Lattice constant a: theory against experiment

AgAlO2 (P63/mmc). Calculations give 2.879 Å with r2SCAN, 2.917 Å with PBE, 2.882 Å with PBEsol and 2.889 Å with HSE06. Experiment gives 2.896 Å (2H, single crystal, X-ray diffraction).

SmCrO4 (I41/amd). Calculations give 7.274 Å with PBEsol. Experiment gives 7.251 Å (diffraction) and 7.244 Å (diffraction).

La2SbO2 (I4/mmm). Calculations give 4.05 Å with r2SCAN and 4.005 Å with PBEsol. Measurements give 4.067 Å (anti-ThCr2Si2 type tetragonal, powder).

DyFeSi (P4/nmm). Calculations give 3.972 Å with PBEsol. Experiment gives 3.961 Å (PbFCl type).

normal spinel CoGa2O4. Calculations give 8.448 Å with PBE, 8.462 Å with PBE+U and 8.334 Å with PBEsol. In the lab it is 8.326 Å (spinel, single crystal), 8.307 Å (partly inverse spinel, inversion parameter 0.45), 8.323 Å (spinel) and 8.321 Å (spinel, quenched from 1273 K, X-ray diffraction).

K3BiAs6Se12 (P-3). Calculations give 9.874 Å with HSE06 and 9.842 Å with r2SCAN. Experiment gives 9.748 Å (single crystal).

dhcp La. Calculations give 3.595 Å with LDA, 3.681 Å with AM05, 3.83 Å with PBE0, 3.814 Å with HSE06 and 3.658 Å with PBEsol. In the lab it is 3.774 Å (α, hexagonal), 3.762 Å (α, hexagonal, 293 K), 3.75 Å (hcp, 298 K) and 3.77 Å (α hcp).

CsAuBr2I (I4/mmm). Calculations give 7.951 Å with r2SCAN. Experiment gives 7.849 Å (tetragonal distorted perovskite, powder X-ray diffraction).

ThCr2Si2-type HoFe2Si2 (I4/mmm). Calculations give 3.901 Å with PBEsol. In the lab it is 3.901 Å (ThCr2Si2 type).

AuCu3-type YIn3. Calculations give 4.653 Å with PBE, 4.618 Å with r2SCAN, 4.517 Å with LDA and 4.566 Å with PBEsol. Experiment gives 4.592 Å (experimental value quoted from Havinga et al. 1970), 4.6 Å (diffraction), 4.593 Å and 4.594 Å (300 K, X-ray diffraction).

double perovskite Sr2AlTaO6 (Fm-3m). Calculations give 7.784 Å with HSE06, 7.787 Å with r2SCAN, 7.86 Å with PBE and 7.769 Å with PBEsol. Measurements give 7.795 Å (polycrystal).

Ca3Cu2O4Br2 (I4/mmm). Calculations give 3.832 Å with r²SCAN+D3(BJ). In the lab it is 3.865 Å (powder X-ray diffraction) and 3.865 Å (powder).